Simulation summary

formula & space group & system & functional & remark & result & experimental value \\
\hline
Zr3RhNi2Ga3 & P-62m & - & PBEsol & - & density of states within about 0.2 eV of the Fermi energy 0.581 states/eV per atom; Voigt–Reuss–Hill shear modulus 66.97 GPa; polycrystalline Young's modulus (Hill) 176.3 GPa; C11 257.4 GPa; C12 102.4 GPa; C13 135.7 GPa & - \\
Sc5SnTe5 & C2/m & (010) surface, 8.7 Å film & BEEF-vdW & - & density of states within about 0.2 eV of the Fermi energy 0.413 states/eV per atom & - \\
ordered Ta0.5Nb0.5W3 & Cmmm, No. 65 & - & PBEsol & - & density of states within about 0.4 eV of the Fermi energy 0.417 states/eV per atom & - \\
Zn4Cd2MgO7 & Cm, No. 8 & neutral O vacancy (site 4 of 7), relative to the pure elements, supercell of 42 atoms & LDA & doubtful: it includes the strain energy of another functional's geometry & E_f 3.92 eV & - \\
WInO4 & P21/c & (001) surface, 10.6 Å film & HSE12s+SOC & doubtful: it includes the strain energy of another functional's geometry & surface energy σ 0.42 J/m2 & - \\
Ga6In6PN9As2 & P3m1, No. 156 & middle one of the dopant pairs & HSE06 & doubtful: it includes the strain energy of another functional's geometry & E(pair) − E(isolated defects) -0.387 eV & - \\
ordered In0.25Al0.75P0.5As0.5 & R3m, No. 160 & (11-20) surface, film thickness 4.0 Å & HSE06 & - & avg. NN distance rNN 2.351 Å; film thickness measured between the outermost atomic centers 2.620 Å; shortest interatomic contact 2.285 Å & - \\
ordered Co2HfSi0.5Ge1.5 & Amm2, No. 38 & - & HSE06 & - & density of states within about 0.4 eV of the Fermi energy 0.316 states/eV per atom; formation energy referenced to the I4/mmm phases of Co2HfSi2 and Co2HfGe2 0.098 meV atom⁻¹ & - \\
LiPdH & P4/mmm & (110) surface, 15.6 Å film & PBEsol & - & E_vac − EF 3.55 eV & - \\
ordered HfS0.5Se1.5 & Pmn21, No. 31 & two-dimensional (2D) nanosheet, 3 ML & HISS & - & theoretical bandgap energy 1.53 eV & bulk HfS0.5Se1.5 (alloy, P-3m1): band gap = 1.35 eV (300 K, optical absorption edge) \\
Cs2LiFeCl6 & - & (110) film, about 14 Å thick, with I for the outermost Cl & HSE06 & - & magnetic moment per atom 0.47 Bohr magnetons per atom & - \\
MnScCsBr6 & P312, No. 149 & (11-20) surface, film thickness 13.6 Å & r²SCAN & - & electron affinity (EA) 3.76 eV & - \\